With PBE+D3(BJ), we obtain for a (110) slab of H6 Li1 Na1 Si1 (space group F-43m) (10.0 Å thick layer) a calculated band gap of 1.87 eV.

Calculations on a (110) slab of zinc-blende ZnS (11.4 Å thick layer) with HSE06@PBE yield a calculated band gap of 3.59 eV. Measurements on bulk ZnS (β, F-43m) find a band gap of 3.54 eV (300 K).

With SevenNet-0+D3(BJ) (machine-learned potential), we obtain for tin nitride (Sn3N4) (space group P31c) an elastic constant C44 of 37.26 GPa, a Poisson's ratio (Hill average) of 0.322 and a Vickers hardness (empirical estimate) of 5.846 GPa. When Sn3N4 (Fd-3m) is measured, the Vickers hardness is 11 GPa (load 1 N).

Calculations on a (0001) slab of hexagonal lanthanum oxide (space group P-3m1) (12.4 Å thick layer) with r2SCAN+rVV10 yield a calculated smallest direct gap of 4.479 eV. In experiments on La2O3 (C-form, Ia-3), the optical gap is 5.6 eV (film, onset of strong absorption, UV absorption edge).